How well do first-principles methods describe FeB-type HfSi?

Formation energy. Experiment gives -34 kcal/mol, or -0.737 eV/atom (formation enthalpy, 298 K, listed as formation energy) and -142.26 kJ/mol, or -0.73719 eV/atom (formation enthalpy). Calculations give -0.904 eV/atom with LDA, -0.775 eV/atom with LAK, -0.813 eV/atom with PBE, -0.692 eV/atom with rVV10, -0.882 eV/atom with PBE0, -0.777 eV/atom with RPBE, -0.883 eV/atom with r2SCANh, -0.9 eV/atom with PBEsol, -0.814 eV/atom with vdW-DF3-opt2, -0.862 eV/atom with r2SCAN, corrected for spin-orbit coupling, -0.812 eV/atom with PET-OMat-S (machine-learned potential), -0.882 eV/atom with r2SCAN+rVV10, -0.86 eV/atom with vdW-DF-cx and -0.881 eV/atom with HSE06.

Density. Measurements give 10.27 g/cm³ (FeB type) and 10.28 g/cm³ (X-ray). Calculations give 9.99 g/cm³ with PBE, 10.14 g/cm³ with r2SCAN, 10.27 g/cm³ with PBEsol, 10.17 g/cm³ with derived from the RPA on the volume (on r2SCAN's orbitals), 10.21 g/cm³ with r2SCAN+rVV10 and 10.47 g/cm³ with LDA.

Volume. Measurements give 16.97 Å³/atom (diffraction). Calculations give 16.71 Å³/atom with OFR2, 16.95 Å³/atom with PBE0, 16.6 Å³/atom with AM05, 16.81 Å³/atom with HISS, 16.92 Å³/atom with r2SCAN, 16.99 Å³/atom with HSE06, 16.81 Å³/atom with r2SCAN+rVV10, 16.94 Å³/atom with PET-MAD (a learned potential that was trained on r2SCAN), at its own relaxed structure and not DFT's, 16.68 Å³/atom with PBEsol, 17.27 Å³/atom with LAK, 17.18 Å³/atom with PET-OMat-S (machine-learned potential), 16.36 Å³/atom with LDA, 17.17 Å³/atom with PBE and 17.45 Å³/atom with B3LYP.